Simulation summary

A (11-20)-oriented surface of NaBeAs (P63/mmc) (9.6 Å film) was studied in SCAN, where its ionisation energy equals 4.76 eV.
Within HSEsol, a (001)-oriented surface of Mg4Sb2O (I4/mmm) (14.4 Å film) is found to have an ionisation energy of 4.61 eV.
Within PBEsol, N-site C (next to 6 Hf) in Hf3ZrN4 (Pm-3m) (1 in 16) is found to have a lattice parameter along the a axis of 4.519 Å, a mean dopant-site bond length (CN = 6) of 2.243 Å and a relative change in volume per atom of 0.489 %.
Within PET-OMat-S+D3(BJ) (machine-learned potential), a (010)-oriented surface of hafnium silicate (Cmmm) (6.5 Å film) is found to have a surface energy σ of 1.29 J/m2.
Within r²SCAN+D3(BJ), a two-dimensional structure of WMo2S3Se3 (Cm) (1 layer) (remark: doubtful) is found to have an electron affinity χ of 3.91 eV.
Within r2SCAN, tetragonal chromium monoboride is found to have an atomic volume of 8.2 Å^3/atom. Measurements on CrB (Cmcm) find a volume of 8.55 Å³/atom (diffraction).
Within PBE, TaNbC (P31m) (remark: doubtful: it includes the strain energy of another functional's geometry) is found to have a formation energy per atom of -0.59 eV atom⁻¹.
Within SevenNet-0 (machine-learned potential), Pb2HfTiO6 (I4/m) is found to have a formation energy per atom of -2.46 eV atom⁻¹.